Benchmark for PuPd (Pnma)

Volume. Calculations give 23.1 Å³/atom with r²SCAN, 23.89 Å³/atom with rVV10, 21.72 Å³/atom with GGA-PBEsol, 23.02 Å³/atom with PET-OMat-S (machine-learned potential) and 24.19 Å³/atom with BEEF-vdW. Measurements give 23.62 Å³/atom (diffraction).

Density. Calculations give 13.4 g/cm³ with GGA-PBEsol and 12.44 g/cm³ with r²SCAN. Measurements give 12.65 g/cm³ (FeB type, X-ray density, X-ray diffraction).